Calculated properties

In2Al3PAs4 [P1, No. 1], Te_P, 1/4 substitution | SevenNet-0 (machine-learned potential) | substitution energy 0.35 eV
LaAuO3 [P21/m], Zn substituting for Au, 1 in 6 | DFT-PBEsol | computed widest gap near the Fermi level 1.640 eV | computed gap between filled and empty levels 0.000 eV
MgZnSe2 [Pmc21], (010) surface, 7.1 Å film | DFT-HSE06 | electron affinity 3.23 eV
La7Rh3 [P63mc], Ni substituting for Rh, 1 in 12 | r2SCAN+rVV10 (remark: doubtful: the moment doesn't fit the electron count, so bands are partly filled on this k-mesh) | net spin moment of the cell 5.563 μB | largest spin moment on one atom 0.127 μB
MgAg2SiTe2S2 [C2, No. 5] | DFT-r2SCAN (remark: doubtful) | hole mass (harmonic mean over directions) 1.099 m_e
4H-gallium selenide, sheet, 2L | DFT (LDA) | ionization energy 5.46 eV; vs measured: GaSe (P-6m2): ionisation energy = 5.4 eV (ultraviolet photoemission in ultrahigh vacuum)
BaOsFeO6 [P312, No. 149], neutral Fe_i, simulation box of 27 atoms | DFT-r2SCAN | largest shift of a host atom 0.382 Å
Pd2Al [Pnma, No. 62] | vdW-DF2 | density of states within about 0.4 eV of the Fermi level 0.347 states/eV per atom
(10-10)-oriented Zr3Pt2AuAl3 surface [P-62m, No. 189], 5.9 Å slab | r2SCAN+SOC | work function 3.57 eV
(110)-oriented Sc4CoNi3 surface [P4/mmm, No. 123], 6.6 Å slab | DFT-r2SCAN | net magnetic moment 0.09 μB/atom
strontium orthogermanate [P2_1/c, No. 14], H_O (site 3 of 4), 1/16 substitution | DFT-r2SCAN | net spin moment of the cell 1 μB | largest spin moment on one atom 0.152 μB
Sc3In3Ga2N8 [C2/m, No. 12], neutral Ga_In (site 2 of 2), simulation box of 48 atoms | DFT-HSE06 | computed widest gap near the Fermi level 2.378 eV | computed gap between filled and empty levels 2.378 eV
Sr3ZrAl2O9 [P-3m1, No. 164], neutral Va_Al, simulation box of 45 atoms | DFT-PBEsol | density of states within about 0.4 eV of the Fermi level 0.723 states/eV per atom
(001)-oriented TiPd2 surface [I4/mmm, No. 139], 17.2 Å slab | optB88-vdW | work function 4.61 eV
CuTl2PbN6O12 [Fmmm, No. 69], neutral Cu_Tl, simulation box of 44 atoms | DFT-PBEsol | largest spin moment on one atom 0.432 μB
HfW4O12 [I4/mmm, No. 139], Mo_W, 1/16 substitution | PET-OMAD-S (machine-learned potential) | substitution energy 0.20 eV
URh2B2C [Fmmm, No. 69] | DFT-PBEsol | density of states within about 0.4 eV of the Fermi level 1.058 states/eV per atom | spin polarisation near the Fermi level 57.55 % | shear modulus (Hill average) 65.13 GPa | Young's modulus (Hill average) 179.4 GPa | largest spin moment on one atom 1.535 μB | Poisson's ratio (Hill average) 0.378
CsScCdCl6 [P312, No. 149], neutral Cd_Cl, simulation box of 27 atoms | HISS | computed widest gap near the Fermi level 2.015 eV | computed gap between filled and empty levels 1.364 eV | net spin moment of the cell 1 μB | largest spin moment on one atom 0.192 μB
Mg3Zn5O8 [Pm, No. 6] | SevenNet-l3i5 (machine-learned potential) | volume 12.3 Å³/atom
Co2PtNi3Al6, (100) film, approximately 12 Å in thickness, {102}-oriented with respect to the parent tetragonal axes | DFT-r2SCAN | net magnetic moment 0.18 μB/atom
(100)-oriented CaMg2Cu4 surface [I4/mmm, No. 139], 6.6 Å slab | SG4 | work function 3.98 eV
InAl4AsSb2P2 [Imm2, No. 44] | r2SCAN+D3(BJ) (remark: doubtful: it includes the strain energy of another functional's geometry) | energy of mixing from InAl4AsSb4 and InAl4AsP4 in the Imm2 structure 42.65 meV/atom
Mg2Pt4Pd2B, (101) film, slab thickness ca. 9 Å, Miller indices {111} referred to the underlying cubic lattice | BEEF-vdW (remark: doubtful) | density of states within about 0.2 eV of the Fermi level 0.534 states/eV per atom
Ti6MoCo5 [Immm] | MACE-MPA-0 (machine-learned potential) | bulk modulus 175 GPa
TaAuAg, (110) film, roughly 8 Å in thickness, outermost Ag sites occupied by Cd | DFT-PBEsol | work function 4.58 eV
Ga3AlN4 [R3m, No. 160] | vdW-DF-cx | computed widest gap near the Fermi level 2.177 eV | computed gap between filled and empty levels 2.177 eV; vs measured: Al0.25Ga0.75N (alloy): optical gap = 4.2 eV (film, nanostructure, 10 K, approximate absorption edge, waveguide layer in GaN quantum dot heterostructure, photoluminescence excitation)
MgCd3S2Te2 [Cm, No. 8] | DFT (LDA) | mean electron effective mass 0.11 m_e
(110)-oriented Pb2SeTe surface [P2/m, No. 10], 7.7 Å slab | DFT-HSE06 | surface energy 0.31 J/m2
La2Y2Ge2O [I4/mmm, No. 139] | r2SCAN+D3(BJ)-ATM | formation energy -1.61 eV/atom
Rb2PoCl6 [I4/m, No. 87] | DFT-PBEsol | lowest optical phonon at the zone centre (negative if imaginary) 23.68 cm⁻¹ | mean electronic relative permittivity 3.248 | long-wavelength refractive index (mean over directions) 1.802 | birefringence (extraordinary less ordinary index) -0.003
L12 VPt3, Mg_Pt, x_Mg = 4.17% | TM | density of states within about 0.4 eV of the Fermi level 0.886 states/eV per atom | spin polarisation near the Fermi level 71.67 % | largest spin moment on one atom 1.530 μB
NbGe [P213], (001) surface, 10.2 Å film | DFT-r2SCAN | density of states within about 0.2 eV of the Fermi level 0.438 states/eV per atom